With rVV10, we obtain for a 2D form of monoclinic SnBiSbTe₄ in C2/m (1-layer slab) an effective mass of electrons of 0.10 m_0.

With GGA-PBEsol, we obtain for the As_Si defect (site 1 of 3) in rhombohedral ordered Ge₀.₁₂₅Si₀.₈₇₅ in R3 (biaxially strained by -1.5% in the (0001) plane ({111} in cubic notation), substituted fraction 1/28) a unit-cell parameter a of 9.270 angstrom, a c-axis length of 5.815 angstrom, an average nearest-neighbor distance at the 4-coordinate dopant site of 2.435 angstrom and a change in cell volume per atom of 0.230 %.

With MACE-MPA-0+D3(BJ) (machine-learned potential), we obtain for ZrTe5 in Cmcm a formation enthalpy of -0.48 eV atom⁻¹.

Calculations on the (10-10) surface of Sc2InN3 in P-3m1 (11.3 Å film) with r²SCAN yield a CBM depth below vacuum of 3.32 eV.

With PBE+D3(BJ), we obtain for a 2D form of 3R-NbSe₂ in R3m (1-layer slab) a mean nearest-neighbour distance of 2.599 angstrom, an out-of-plane distance between the outermost atoms of 3.366 angstrom and a unit-cell parameter a of 3.430 angstrom.

With rev-vdW-DF2, we obtain for Nb substituting for Ta in TaMoSe4 in P-6m2 (1 in 4) a ΔE_sub of -0.21 eV.

Calculations on Mg2Cd2SSeTe2 in Pmm2 with HSE03 (remark: doubtful: it includes the strain energy of another functional's geometry) yield a mixing energy relative to Cd₄SSeTe₂ and Mg₄SSeTe₂ in the Pmm2 structure of -0.542 meV/atom.

With HSE06@PBE, we obtain for a 2D form of orthorhombic ordered SnS₁.₅Se₀.₅ in Pmn2₁ (1-layer slab) (remark: doubtful) a CBM depth below vacuum of 4.95 eV.

With LDA, we obtain for Sn substituting for Si in orthorhombic SiS2 in Ibam (1 in 16) a calculated widest gap in the density of states around EF of 2.187 eV and a calculated HOMO-LUMO energy gap ΔEHL of 2.187 eV.

Calculations on monoclinic SnGe₂O₆ in C2 with GGA-PBEsol yield a static εr of 7.1.

With GGA-PBEsol, we obtain for the Zn_Cu defect (site 2 of 2) in orthorhombic Ni₃Cu₃Sn₂ in Pmm2 (on 1 of 12 sublattice sites) a ΔE_sub of 0.07 eV.

With GGA-PBEsol, we obtain for orthorhombic CuGaPCl in I2₁2₁2₁ a K0 of 49 GPa.

With MACE-MPA-0 (machine-learned potential), we obtain for the (010) surface of LiPbOI in C2/m (4.1 Å film) a surface energy per unit area of 0.23 J m⁻².

Calculations on orthorhombic In₆P₅As in C222 with PET-OMat-S (machine-learned potential) yield a K0 of 56 GPa.

With PET-OMAD-S (machine-learned potential), we obtain for a neutral Sn vacancy in AgSnSe2 in R-3m (28-atom cell, from the pure elements) an E_form of 1.19 eV.

With GGA-PBEsol, we obtain for monoclinic YSc₃AlN₅ in Cm a mean nearest-neighbour (NN) distance of scandium for a coordination number of 6 of 2.249 angstrom and a mean nearest-neighbour (NN) distance of aluminum for a coordination number of 6 of 2.201 angstrom.

Calculations on a sheet of As2Te3 in C2/m (1 layer) with LDA yield a CBM depth below vacuum of 4.35 eV.

With r²SCAN, we obtain for the Ti_Hf defect in C15 HfMo₂ (on 1 of 8 sublattice sites) (remark: doubtful: it includes the strain energy of another functional's geometry) a ΔE_sub of 0.56 eV.

Calculations on a 2D form of ScSbTe₃ with MACE-MPA-0+D3(BJ) (machine-learned potential) yield an average in-plane Young's modulus of the sheet of 57.63 N/m.

Calculations on trigonal ordered Ga₀.₅Al₀.₅N in P3m1 with r²SCAN yield a relative permittivity εr (electronic contribution, averaged over directions) of 4.757, an isotropically averaged refractive index n(λ → ∞) of 2.181 and a birefringence (ne − no) of 0.032. When Ga0.5Al0.5N (alloy, P63mc) is measured, the electronic permittivity is 4.4 (film, in the basal plane, infrared ellipsometry).

With GGA-PBEsol, we obtain for the Moᵢ× defect in monoclinic MoPAs in Cm (36 atoms per supercell) a density of states N(E) averaged over approximately EF ± 0.4 eV of 0.379 states/eV per atom.

Calculations on the Sc_Nb defect in hexagonal Hf₃Nb₂Al₃ in P6₃/mcm (dopant: Sc, 25%) with GGA-PBEsol yield a unit-cell parameter a of 8.030 angstrom, a c-axis length of 5.363 angstrom, an average nearest-neighbor distance at the 8-coordinate dopant site of 2.789 angstrom and a change in cell volume per atom of 1.597 %.

With RPBE, we obtain for a film with its surfaces parallel to the (010) planes of ordered Hf₀.₅Ti₀.₅Si (roughly 10 angstroms thick, using the ordered phase's crystallographic axes, outermost hafnium atoms replaced by niobium) a density of states N(E) averaged over approximately EF ± 0.2 eV of 0.644 states/eV per atom, a spin polarization near EF of -8.31 % and a highest spin moment of any atom of 0.291 Bohr magnetons.

With GGA-PBEsol, we obtain for Zr2AlC MAX phase in P63/mmc a density of states N(E) averaged over approximately EF ± 0.4 eV of 0.406 states/eV per atom.